Computed values

| formula | symmetry | case | lab value | functional | remark | result |
|---|---|---|---|---|---|---|
| Nb1 W6 | R-3m, rhombohedral | - | - | HSE12s | without LO-TO splitting | ω_max(Γ) 259 cm-1 |
| K1 Na2 O4 V1 | I-42m, tetragonal | - | - | r2SCAN+D3(BJ) | doubtful | hole effective mass mh* harmonically averaged over directions 3.521 m_e |
| Cu1 Nb1 Rh2 | P4/mmm, tetragonal | in the unit cell of ZrRh₂Cu | - | WC | - | mean density of states in a window of roughly ±0.2 eV centred on EF 0.278 states/eV per atom; average Fermi velocity 4.631 10⁵ m/s |
| layered LiCoO2 | R-3m | - | - | HSE06 hybrid DFT | - | theoretical band-gap energy 4.2 eV |
| Ag2 As1 Ni3 | R-3m, rhombohedral | - | - | DFT-LDA | - | cell volume per atom 13 Å³/atom |
| Br2 Cl1 Cs4 F4 I1 | Amm2, orthorhombic | - | - | WC | doubtful: it includes the strain energy of another functional's geometry | enthalpy of formation -1.9 eV/atom |
| Al2 As1 P1 | P-4m2, tetragonal | 4 GPa | - | GGA-PBEsol | - | lowest Γ-point phonon frequency excluding acoustic modes (imaginary reported as negative) 102.6 cm-1 |
| Ag2 Fe1 S4 Sn1 | Fmm2, orthorhombic | - | - | optB86b-vdW | - | largest on-site spin moment 3.019 μB |
| Pt1 Y3 Zn2 | P-3m1, trigonal | in the unit cell of Sc₃PtZn₂ | - | r2SCAN meta-GGA | - | average nearest-neighbour interatomic distance 2.818 Å; mean distance between the Y site and its first-shell neighbors 3.008 Å |
| Mg2ZrCu | P4/mmm | - | - | GGA-PBEsol | - | B0 72 GPa |
| Ga5 P1 Sb4 | I-4, tetragonal | - | - | GGA-PBEsol | - | vt (polycrystal) 2.532 km s⁻¹; elastic-constant Debye temperature TD 280.4 K |
| Al4 As2 N1 Sb1 | I-4, tetragonal | - | - | GGA-PBEsol | without LO-TO splitting | ω_max(Γ) 555 cm-1 |
| In1 Pt6 Si1 | P4/mmm, tetragonal | - | - | GGA-PBEsol | - | cell volume per atom 15 Å³/atom |
| Ag1 Au2 Zn1 | R-3m, rhombohedral | - | - | HSE06 hybrid DFT | - | theoretical band-gap energy 0.0 eV |
| Cd1 Ga1 In1 Se2 Te2 | C2, monoclinic | - | - | MACE-MPA-0 (machine-learned potential) | - | cell volume per atom 33 Å³/atom |
| NaBiTi2O6 | P4mm | - | Bi0.5Na0.5TiO3 (rhombohedral perovskite, R3c): band gap = 3.07 eV (powder, UV-vis absorption) | vdW-DF3-opt1 | - | theoretical band-gap energy 2.4 eV |